DFT results

* AlHf4P (P4/mcc), yttrium incorporated on the hafnium sublattice, 1/16 substitution: DFT-PBEsol substitution energy E_sub 0.8 eV
* NiPt2Co (I4/mmm): MVS electronic density of states near the Fermi level (within about 0.2 eV) 1.166 states/eV per atom, mean magnitude of the group velocity on the Fermi surface 3.027 10⁵ m/s, spin polarisation near the Fermi level -75.82 %, largest atomic spin magnetic moment 2.236 μ_B
* Ga2InBP4 (Pm): DFT (r2SCAN) V/N 19 Å3/atom
* vanadium(IV) selenide, 2D sheet: DFT-PBEsol (remark: doubtful: the moment doesn't fit the electron count, so bands are partly filled on this k-mesh) largest atomic spin magnetic moment 0.882 μ_B
* HgCd2S3 (Cmc2_1), (010) slab, 3.6 Å thick film: TM CBM depth below vacuum 3.9 eV
* Rh4ZrSc5 (P4/mmm), (110) slab, 4.5 Å thick film: r2SCAN+SOC (remark: doubtful: it includes the strain energy of another functional's geometry) surface formation energy 1.5 J/m²
* Ca2RhGeSn (C2/m), neutral rhodium-site vacancy, 30-atom simulation cell, with respect to the elemental phases: BLYP (remark: doubtful: it includes the strain energy of another functional's geometry) formation energy 1.8 eV
* Cu7Ni (P2/m): hybrid DFT (HSE06) electronic density of states near the Fermi level (within about 0.4 eV) 0.266 states/eV per atom
* RuGa2Al6 (P31m), neutral Ga-on-Al antisite (13-fold site), 27-atom cell: DFT (r2SCAN) mean radial displacement of the defect's first coordination shell (positive outward) 0.015 Å, maximum atomic displacement in the host lattice 0.071 Å
* TaLaN2O (Pmc2_1): hybrid DFT (HSE06) calculated largest spacing between adjacent energy levels near the Fermi level 2.170 eV, calculated HOMO-LUMO gap 2.170 eV [observed: TaLaN2O (alloy, C2/m): band gap 1.9 eV (optical measurement)]
* WVTaSi6 (Fmm2): DFT-PBEsol formation energy -0.5 eV/atom
* B-V2O5 (C2/c): DFT (r2SCAN) a 11.85 Å, lattice parameter b 4.646 Å, length of lattice vector c 5.343 Å [observed: a = 11.964, b = 4.699, c = 5.325 Å (powder, on the paper's own axes)]
* Cr3InMg2S8 (R-3m): SCAN (remark: not the ground state) largest atomic spin magnetic moment 2.987 μ_B
* MgCaB8 (Pmn2_1): DFT (r2SCAN) V/N 9 Å3/atom
* Mn6YGe6 (P6/mmm), (10-11) slab, 3.9 Å thick film: DFT (r2SCAN) electronic density of states near the Fermi level (within about 0.2 eV) 0.489 states/eV per atom, spin polarisation near the Fermi level 22.73 %, largest atomic spin magnetic moment 4.086 μ_B
* Sc4AsBi3 (Cmmm), neutral Bi vacancy (site 1 of 2), 32-atom cell: BLYP electronic density of states near the Fermi level (within about 0.4 eV) 0.457 states/eV per atom
* Pt7Au2 (P-31m): vdW-DF-C09 (remark: doubtful: it includes the strain energy of another functional's geometry) formation energy 0.1 eV/atom
* TiZrHf3Se10, 2D sheet: optPBE-vdW calculated largest spacing between adjacent energy levels near the Fermi level 0.268 eV, calculated HOMO-LUMO gap 0.268 eV
* Sn2AuNiLa (Cmme), arsenic incorporated on the tin sublattice (5-fold site), 1/12 substitution: PET-MAD-S 1.6 (machine-learned potential) substitution energy E_sub -0.4 eV
* Cu3Pd2Y2 (C2/m): DFT (r2SCAN) minimum distance between any two atoms 2.519 Å
* GaB5P6 (P1): hybrid DFT (HSE06) calculated largest spacing between adjacent energy levels near the Fermi level 0.801 eV, calculated HOMO-LUMO gap 0.801 eV
* honeycomb layered Na3SbCo2O6, (010) slab, 9.1 Å thick film: BLYP magnetic moment per atom 0.5 μ_B/atom
* calcium metavanadate (C2/c), (110) slab, 14.0 Å thick film: HSE12 CBM depth below vacuum 3.1 eV
* LaGaSe2 (Pmc21), (110) surface, 10.2 Å film: MS0 (remark: doubtful: it includes the strain energy of another functional's geometry) surface formation energy 0.6 J/m²